DFT results

Within GGA-PBEsol, MnGe2 (P4/mmm) (spins ferromagnetic) is found to have a volume per atom of 14.5 Å³/atom.
PtRu$_{5}$Al$_{6}$ intermetallic (Cmmm, no. 65) was studied in MACE-MPA-0 (machine-learned potential), where its Hill-averaged shear modulus G$_{H}$ equals 126.6 GPa, its E$_{Hill}$ equals 316.9 GPa, its Poisson's ratio ν$_{H}$ in the Hill approximation equals 0.252, its aggregate compressional wave velocity V$_{P}$ equals 6.610 km s⁻¹, its polycrystalline transverse sound velocity equals 3.806 km s⁻¹ and its Debye temperature derived from elastic moduli equals 526.4 K.
Within TM, the strontium zirconium antimonide SrZrSb (I4/mmm, no. 139) (+3.6% (001) biaxial strain) is found to have a calculated band gap of 0.00 eV.
LaNiCuSi2 (P4/nmm) (+1.5% biaxial strain in the (001) plane, other dimensions held) was studied in r²SCAN, where its electronic DOS in a window of about ±0.2 eV centered on the Fermi energy equals 0.382 states/eV per atom, its elastic strain energy equals 5.993 meV/atom and its mean in-plane stress σ$_{∥}$ (positive = tensile) equals 3.820 GPa.
Within B1WC, In3Ga2SbAs4 (Cm) is found to have a calculated band gap of 0.16 eV.
Hf$_{4}$C$_{3}$O (R$\bar{3}$m, no. 166) was studied in HSE, where its electronic DOS in a window of about ±0.2 eV centered on the Fermi energy equals 0.230 states/eV per atom.
Tl2Ti2O7 (C2/m) was studied in LDA (remark: doubtful), where its hole conductivity effective mass (directional harmonic mean) equals 1.331 m0.
Within GGA-PBEsol, inverse trirutile V$_{2}$WO$_{6}$ ([100] axis strained by +1.5%, remaining dimensions unchanged) is found to have an electronic DOS in a window of about ±0.4 eV centered on the Fermi energy of 0.564 states/eV per atom, a spin polarisation of the electronic states near the Fermi level of 47.11 %, a largest atomic spin magnetic moment of 1.291 Bohr magnetons, an elastic strain energy of 2.266 meV/atom and a uniaxial stress σ (positive in tension) of 4.739 GPa. Measurements on unstrained V2WO6 (P42/mnm) find an ordered moment of 0.9 μB (for V, neutron powder diffraction).
Within GGA-PBEsol, CoNiGa$_{2}$ intermetallic (Pm, no. 6) is found to have a volume per atom of 12.2 Å³/atom.
the cesium erbium sulfide CsErS$_{2}$ (P6$_{3}$/mmc, no. 194) was studied in HISS (remark: not the ground state), where its magnetization M equals 0.75 μ_B/atom.
Ti$_{4}$MoPt$_{3}$ intermetallic (P4/mmm, no. 123) was studied in r²SCAN, where its electronic DOS in a window of about ±0.2 eV centered on the Fermi energy equals 1.001 states/eV per atom.
Within EV93, Al$_{3}$Ga$_{2}$BAs$_{6}$ (Cm, no. 8) is found to have a calculated min. direct gap of 0.791 eV.
In$_{4}$GaP$_{4}$Bi (R3m, no. 160) was studied in GGA-PBEsol, where its electronic DOS in a window of about ±0.2 eV centered on the Fermi energy equals 0.148 states/eV per atom.
Within HSE, the hafnium tin sulfide HfSnS$_{4}$ (P2/m, no. 10) (remark: doubtful: it includes the strain energy of another functional's geometry) is found to have a formation enthalpy of -1.03 eV atom⁻¹.
Within HSE, the strontium cadmium yttrium telluride SrCd$_{2}$YTe$_{4}$ (P2/m, no. 10) (remark: doubtful: the average over energy may be far from the value at the Fermi level itself, and can even change the other way) is found to have an electronic DOS in a window of about ±0.4 eV centered on the Fermi energy of 0.327 states/eV per atom.
C$_{6}$H$_{18}$Cr$_{2}$N$_{12}$ (R$\bar{3}$, no. 148) was studied in HSE, where its electron band mass equals 3.05 m0.
Within rev-vdW-DF2, HI$_{3}$ (P2$_{1}$/m, no. 11) (remark: doubtful) is found to have an electron band mass of 0.48 m0.
cesium hexafluoroiodate(V) (R$\bar{3}$m, no. 166) was studied in AM05 (remark: without LO-TO splitting), where its highest Γ-point phonon frequency equals 541 cm^-1.
Within GGA-PBEsol, PbIn2SnO6 (R-3) (at 1.5 GPa) is found to have a volume per atom of 15.5 Å³/atom.
Within HSE03, bcc Sn (Im-3m) (at 3 GPa) is found to have an electronic DOS in a window of about ±0.2 eV centered on the Fermi energy of 0.507 states/eV per atom and a Fermi velocity averaged over the Fermi surface of 16.92 10⁵ m/s.
Within r²SCAN, ordered Be$_{2}$MgSe$_{0.5}$Te$_{2.5}$ (Cm, no. 8) (remark: doubtful) is found to have an electron band mass of 0.38 m0.
ordered Al$_{0.75}$Ga$_{0.25}$O (C2, no. 5) (under biaxial strain of +2% in the (001) plane, other dimensions fixed) was studied in LDA (remark: doubtful), where its electron band mass equals 0.38 m0.
BiAg$_{6}$SbO$_{8}$ (R3, no. 146) (in the unit cell of Ag$_{6}$BiAsO$_{8}$) was studied in TM, where its electronic DOS in a window of about ±0.4 eV centered on the Fermi energy equals 0.293 states/eV per atom.
Within r²SCAN, Mg$_{4}$Mn$_{4}$WCr$_{3}$Mo$_{4}$ (P$\bar{4}$3m, no. 215) (remark: doubtful) is found to have an electronic DOS in a window of about ±0.4 eV centered on the Fermi energy of 0.722 states/eV per atom, a spin polarisation of the electronic states near the Fermi level of -1.36 % and a largest atomic spin magnetic moment of 3.549 Bohr magnetons.